MACE-MPA-0 (machine-learned potential) predicts that HfTa2O6 (space group P-3m1) (remark: doubtful: it relaxed to a cell whose proportions differ from the given one's by over 8%) has a volume of 10.6 Å³/atom. Experimentally, Ti (P63/mmc) has a volume of 17.64 Å³/atom (diffraction). GFN1-xTB (tight binding) gives hexagonal close-packed Ti a volume of 18.2 Å³/atom. AM05 gives monoclinic TaZrSe4 (space group P2/m) (remark: doubtful: it includes the strain energy of another functional's geometry) a formation energy of -1.04 eV/atom. DFT-LDA gives trigonal CdHgAsCl (space group P3m1) a density of states within about 0.2 eV of the Fermi level of 0.145 states/eV per atom. DFT (PBEsol) predicts that rhombohedral Ga4AsSb3 (space group R3m) has a formation energy of -0.14 eV/atom. WC gives trigonal CsBiMo2O8 (space group P-3m1) (remark: doubtful: it includes the strain energy of another functional's geometry) a formation energy of -1.94 eV/atom. WC predicts that rhombohedral BaSrF2I2 (space group R-3m) (remark: doubtful: it includes the strain energy of another functional's geometry) has a formation energy of -2.67 eV/atom. MACE-MPA-0 (machine-learned potential) predicts that monoclinic Sr3Pt2O7 (space group C2/m) has a bulk modulus of 122 GPa.